Simulation summary

Ga4V2O9 [P-3c1] was studied in a search for hops corrected in HSE06 (with a learned potential, which alone relaxed some or all structures), where its Em (H_i, 3D, HSE06) equals 0.879 eV.
the (012) Ir2Si surface [Pnma] was studied in DFT-LDA, where its WF equals 5.3 eV.
the (21-31) HfTi2 surface [P6/mmm] was studied in DFT (r2SCAN), where its surface energy per unit area equals 2.2 J/m².
Within DFT (r2SCAN), Y3Se4 [I4/mmm] is found to have a B0 of 67 GPa.
spinel CuRh2S4 [Fd-3m] was studied in DFT (r2SCAN), where its ρ equals 5.60 g/cm³, its formation energy with respect to competing phases equals -46 meV atom⁻¹, its cohesive energy equals 4.38 eV/atom and its DOS at the Fermi level equals 0.75 per eV per atom. In experiments on it, the density is 5.48 g/cm³ (cuprorhodisite).
Within r2SCANh, Bi24ScGa7O48 [Cm] is found to have a magnetic moment per atom of 0.0 μB/atom.
CaNi3Ga2 [P6/mmm] was studied in r2SCAN+rVV10, where its E_f equals -0.5 eV/atom.
the (100) rock-salt HoP surface was studied in r2SCAN+rVV10, where its WF equals 4.2 eV.
β-GaS was studied in hybrid DFT (HSE06), where its calculated minimum direct energy gap equals 2.61 eV. Measurements on it find a smallest direct gap of 2.92 eV (modulated reflectance at room temperature).
Within DFT (r2SCAN), the (210) DyPdCu4 surface [F-43m] is found to have a surface energy per unit area of 1.7 J/m².
Y8TiV7O32 [I-4] was studied in B3LYP (remark: the magnetic order is undecided), where its magnetic moment per atom equals 0.0 μB/atom.
Within DFT (r2SCAN), the (10-12) Ta4GaC3 surface [P6_3/mmc] is found to have a WF of 3.8 eV.
The (121) surface of SrNbO3 [Pnma] was studied in DFT (r2SCAN), where its surface energy per unit area equals 1.5 J/m².
Within DFT (r2SCAN), kesterite-type Li2CuPS4 is found to have an elastic shear modulus of 22 GPa and a Young's modulus E of 56 GPa.
Ba3Cd2In3 [Cmcm] was studied in r2SCAN+rVV10, where its ρ equals 6.04 g/cm³, its formation energy with respect to competing phases equals 38 meV atom⁻¹, its cohesive energy equals 2.67 eV/atom and its DOS at the Fermi level equals 0.78 per eV per atom.
Mn on As's site in NdAsO4 [P21/c] was studied in the study of a defect in HSE06 (with r2SCAN's lattice and size correction) (remark: 4f levels left out), where its EC − ED (HSE06) equals 4.97 eV, its EA − E_VBM of the defect (HSE06) equals 3.11 eV and its deepest defect level from the nearest band edge (HSE06) equals 3.11 eV.
Within DFT (r2SCAN), UHfN2 [I41/amd] is found to have an elastic shear modulus of 120 GPa and a Young's modulus E of 306 GPa.
Within hybrid DFT (HSE06), Ag2CdGeTe3Se [Cm] is found to have a calculated bandgap energy of 0.6 eV.
CuSbF6 [Fm-3m] was studied in DFT (r2SCAN), where its elastic shear modulus equals 16 GPa and its Young's modulus E equals 45 GPa.
The neutral Vac_Cd defect in NaCdSbS3 [C2/c] (μ_Cd at the Cd-rich limit) was studied in DFT (r2SCAN), where its E_form equals 2.8 eV.
the (10-12) ZrNiIr surface [P6_3/mmc] (NM calculation) was studied in DFT (r2SCAN), where its WF equals 4.3 eV.
Within hybrid DFT (HSE06), La2NbO5 [Pnma] is found to have a V/N of 16 Å³ per atom.
Within r2SCAN+rVV10, a neutral Te vacancy in AgZnInTe3 [Cm] is found to have a net magnetic moment of the vacancy supercell relative to the pristine supercell of 0.00 Bohr magnetons.
Within hybrid DFT (HSE06), NaLiGe4O9 [Pca21] is found to have a calculated bandgap energy of 4.8 eV.